Simulation summary

trigonal ordered MgS0.5Se0.5 in P3m1, no. 156 | PBEsol+D3 | heat of formation -1.37 eV atom⁻¹
monoclinic barium bismuthate in C2/m, no. 12 | vdW-DF2 | heat of formation -2.09 eV atom⁻¹
hexagonal ordered W0.25Mo0.75N in P6_3mc, no. 186, pressure: 5 GPa | PBEsol | computed VBM–CBM gap 0.00 eV
CuPt-ordered InAs0.5Sb0.5 | LDA (remark: doubtful: it includes the strain energy of another functional's geometry) | heat of formation -0.09 eV atom⁻¹
hexagonal Pt2Sb3 in P6_3/mmc, no. 194 | PET-OMAD-S (machine-learned potential) | volume 22.3 Å³/atom
CdZn3Te4 in P3m1, -1.2% biaxial strain in the (0001) plane | r²SCAN | hole eff. mass (directional harmonic avg.) 0.313 mₑ
trigonal MgCdZn2O4 in P3m1, no. 156 | PBE | unit cell dimension a 3.362 Å | unit-cell parameter c 10.97 Å | ρ 5.125 g/cc | average nearest-neighbour interatomic distance 2.017 Å
Sc2SeTe2, free-standing 2D crystal, uniaxially strained in-plane by +2.4%, normal to a shortest lattice vector | WC | hole eff. mass (directional harmonic avg.) 0.175 mₑ
monoclinic Sc4InAlN6 in C2/m, no. 12, +2% [001] uniaxial strain | PBE | unit cell dimension a 16.35 Å | b lattice parameter 3.168 Å | unit-cell parameter c 5.631 Å | ρ 4.926 g/cc | average nearest-neighbour interatomic distance 2.200 Å | shortest center-to-vertex distance in the Sc coordination polyhedron 2.180 Å
bcc chromium | PBEsol | volume 11.1 Å³/atom; vs experimental value: volume 11.99 Å³/atom (diffraction)
tetragonal Mn3Zn2Al in P4/mmm, no. 123 | PBE | magnetic moment per atom 1.39 Bohr magnetons per atom
orthorhombic ordered Ge0.5Si0.5O2 in Cmmm, no. 65, +2% [010] uniaxial strain | r²SCAN (remark: doubtful: it includes the strain energy of another functional's geometry) | energy relative to the unstrained structure 6.261 meV/atom
rhombohedral Pt3RhAl4 in R3, no. 146 | MACE-MPA-0 (machine-learned potential) (remark: without LO-TO splitting) | ω_max(Γ) 320 cm⁻¹
monoclinic ordered PbGe0.25Sn0.75 in P2, no. 3, -1% [001] uniaxial strain | r²SCAN | maximum distance from Pb to its first-shell neighbors 2.965 Å | average transverse strain 0.367 %
AgInCuSn in Pm, +1.2% biaxial strain in the (001) plane | LDA | volume 19.0 Å³/atom
trigonal ordered Mg0.25Zn0.75O in P3m1, no. 156 | PBEsol | heat of formation -1.80 eV atom⁻¹